monoclinic GaIn$_2$P$_2$As (Cm) by MACE-MPA-0 (machine-learned potential) -> average volume per atom 25.6 Å^3/atom
tetragonal strontium magnesium fluoride (SrMgF$_4$) (P4/mmm) by SevenNet-0 (machine-learned potential) -> average volume per atom 13.5 Å^3/atom; vs experimental value: SrMgF4 (P21): volume 13.31 Å³/atom (298 K, diffraction)
monoclinic ordered In$_{0.25}$Ga$_{0.75}$Se (P2$_1$/m) by r2SCAN+D3(BJ) -> average volume per atom 25.8 Å^3/atom
tetragonal Sn$_3$PbSe$_3$S (P4/mmm) by vdW-DF2 -> average volume per atom 31.7 Å^3/atom
rhombohedral CsNdTe$_2$ (R-3m) by PBEsol (remark: not the ground state) -> average volume per atom 40.0 Å^3/atom; vs experimental value: volume 40.78 Å³/atom (diffraction)
orthorhombic TiNiSi$_2$ (Pmmn) by LDA -> average volume per atom 12.7 Å^3/atom
monoclinic ordered NaAl$_{0.5}$Ga$_{0.5}$Si$_2$O$_6$ (C2) by MACE-MPA-0 (machine-learned potential) -> average volume per atom 10.7 Å^3/atom
InAl3O6 (Cm) by MACE-MPA-0+D3(BJ) (machine-learned potential) -> average volume per atom 10.7 Å^3/atom
tetragonal ordered Ge$_{0.5}$Si$_{0.5}$O$_2$ (I4$_1$/amd) by PBE -> average volume per atom 9.5 Å^3/atom
tetragonal molybdenum digermanide by PET-OMAD-S (machine-learned potential) -> average volume per atom 14.8 Å^3/atom; vs experimental value: MoGe2 (Pnma): volume 15.65 Å³/atom (diffraction)
3R-molybdenum diselenide by PET-OMAD-S+D3(BJ) (machine-learned potential) -> average volume per atom 18.6 Å^3/atom
monoclinic ordered In$_{0.5}$Al$_{0.375}$Ga$_{0.125}$P$_{0.75}$As$_{0.25}$ (Pm) by PBE -> average volume per atom 24.2 Å^3/atom
trigonal Co$_3$Ag$_3$Cu$_3$In$_2$Pd (P3m1) by MACE-MPA-0 (machine-learned potential) -> average volume per atom 16.7 Å^3/atom
tetragonal CoCu$_2$Ti (P4mm) by PBEsol -> average volume per atom 12.1 Å^3/atom
BaSrCoMnO5 (Pmmm) by PBE -> average volume per atom 13.2 Å^3/atom
cubic BaSnO3 (Pm-3m) by PBEsol -> average volume per atom 14.1 Å^3/atom; vs experimental value: volume 13.87 Å³/atom (diffraction)